Computed values

orthorhombic B2AlN3 in Imm2 / DFT (PBEsol) / G_VRH: 216.7 GPa / E_Hill: 524.6 GPa / ν_H: 0.210 / empirically estimated Vickers hardness: 32.72 GPa / longitudinal sound speed in the polycrystalline material: 13.07 km s⁻¹
zinc-blende cadmium selenide in F-43m, +1.5% uniaxial strain along [001] / PET-OMat-S (machine-learned potential) (remark: without LO-TO splitting) / maximum zone-center phonon frequency (no LO-TO splitting): 156 1/cm [experiment: unstrained CdSe (zincblende, F-43m): zone-centre TO phonon = 169 cm⁻¹ (300 K)]
hexagonal Mg2Pd3O8 in P6_3mc, +1.12% shear strain between [1-100] and [0001] / DFT (PBEsol) (remark: doubtful: the k-points may have missed a band edge, or a crossing of bands) / electron effective mass m*: 1.35 m_e
hexagonal Mg2ZnO3 in P-6m2, -0.5% biaxial strain in the (0001) plane / PET-OMAD-S (machine-learned potential) / cell volume per atom: 11 Å³/atom
orthorhombic CuScSSe in Pmm2 / HSE03 / calculated minimum direct band gap: 2.549 eV
alpha-tungsten(VI) oxide in P4/nmm, -4.5% biaxial strain in the (110) plane, other dimensions held / DFT (PBE) / mean nearest-neighbor separation: 1.816 Å / shortest O nearest-neighbour distance: 1.760 Å / longest O bond length in the first coordination shell: 1.914 Å
half-Heusler LuNiBi in F-43m / DFT (r2SCAN) / lowest zone-centre optic mode frequency (negative when imaginary): 131.0 1/cm
cubic TbZn2Ga in Fm-3m / MACE-MPA-0 (machine-learned potential) / longitudinal sound speed in the polycrystalline material: 2.775 km s⁻¹ / isotropic aggregate V_S: 0.778 km s⁻¹ / Debye temperature from elastic wave velocities: 100.2 K
orthorhombic Ta3WN4 in Imm2, -2% biaxial strain in the (010) plane / SevenNet-l3i5 (machine-learned potential) / strain energy per atom: 18.83 meV/atom / mean in-plane stress (negative in compression): -14.12 GPa
rhombohedral Ag5As in R32 / DFT (r2SCAN) (remark: doubtful: it includes the strain energy of another functional's geometry) / formation energy per atom: 0.1 eV atom⁻¹
tetragonal NaSr2SiI in P4mm / DFT (r2SCAN) / a: 6.155 Å / c: 5.734 Å / theoretical density: 2.700 g/cc / mean nearest-neighbor separation: 3.050 Å
rhombohedral Au2Bi2PNCl2 in R3m, at 4.5 GPa / DFT (r2SCAN) / electronic density of states near the Fermi level (within about 0.2 eV): 0.273 states/eV per atom
AlBN2 in Pmm2, at 3 GPa / DFT (r2SCAN) / electron effective mass m*: 0.49 m_e
cubic Ti5SiN8 in F-43m, -2% biaxial strain in the (001) plane / DFT (PBE) / cell volume per atom: 10 Å³/atom
cubic LiCaTiH6 in F-43m / DFT (r2SCAN) / largest atomic spin magnetic moment: 0.734 μ_B
rhombohedral Sn2PbSi in R3m / DFT (PBE) / formation energy per atom: 0.2 eV atom⁻¹
monoclinic MgCd3Te4 in Cm, +2.4% biaxial strain in the (010) plane, other dimensions held / HSE06@PBE / calculated minimum direct band gap: 1.644 eV
tetragonal Ga5PAs4 in I-4 / PBEsol+D3(BJ) / calculated minimum direct band gap: 0.967 eV [experiment: GaP0.2As0.8 (alloy, F-43m): band gap = 1.65 eV (300 K, direct, electroreflectance)]
orthorhombic GeSi5 in Imm2, +3.6% shear strain between [100] and [001] / DFT (PBEsol) (remark: doubtful: the gap is so narrow that the bands may be inverted) / harmonic mean of the directional hole effective masses: 0.205 m_e
monoclinic Li2TaNbO6 in C2/m, +2.4% uniaxial strain along [100] / PET-OMat-S (machine-learned potential) / cell volume per atom: 13 Å³/atom
orthorhombic barium orthosilicate in Pnma, at 1.5 GPa / r2SCAN+D3(BJ) / electron effective mass m*: 0.67 m_e
orthorhombic TiMoSi4 in Amm2, +3% biaxial strain in the (001) plane, other dimensions held / DFT (PBE) / electronic density of states near the Fermi level (within about 0.2 eV): 0.712 states/eV per atom / strain energy per atom: 27.82 meV/atom / mean in-plane stress (negative in compression): 9.627 GPa
rhombohedral HfCoGe2Si2 in R3m, -2% biaxial strain in the (11-20) plane / DFT (PBE) / a: 3.711 Å / c: 23.78 Å / theoretical density: 7.567 g/cc / mean nearest-neighbor separation: 2.374 Å / shortest Si nearest-neighbour distance: 2.212 Å / longest Si bond length in the first coordination shell: 2.709 Å
tetragonal Sr2HfTiO6 in P4/mmm, -1.2% uniaxial strain along [001] / MACE-MPA-0+D3(BJ) (machine-learned potential) / strain energy per atom: 1.856 meV/atom / uniaxial normal stress (compression negative): -3.887 GPa
BaSrZr2O6 in Amm2, -1.5% biaxial strain in the (001) plane / rigid-ion Morse (force field) (remark: doubtful) / cell volume per atom: 14 Å³/atom
SrCaPbTiO6 in I-4, -1.5% biaxial strain in the (001) plane / DFT (r2SCAN) / cell volume per atom: 13 Å³/atom
orthorhombic GaAlAsSb in Pmm2 / PBE+D3(BJ) / cell volume per atom: 26 Å³/atom
orthorhombic Hg3PSb in Pmm2 / PET-MAD-S 1.6 (machine-learned potential) / formation energy per atom: 0.3 eV atom⁻¹
hexagonal In2GaAlO6 in P-6m2 / WC / harmonic mean of the directional hole effective masses: 1.890 m_e
Hf5SiN8 in I-4 / DFT (PBE) / theoretical density: 9.325 g/cc / mean nearest-neighbor separation: 1.931 Å / a: 7.435 Å / c: 6.653 Å / ⟨d⟩ from the Hf site to its 4 NNs: 2.105 Å
orthorhombic SiGe in Pmna, -2% biaxial strain in the (001) plane / DFT (PBEsol) / strain energy per atom: 8.390 meV/atom / mean in-plane stress (negative in compression): -3.199 GPa
orthorhombic FeCoPtNi in Pmmm / DFT (r2SCAN) / magnetic moment: 1.5 μ_B/atom [experiment: Fe0.25Co0.25Ni0.25Pt0.25 (alloy, Fm-3m): saturation moment per atom = 1.464 μB (magnetization isotherm at 50 K)]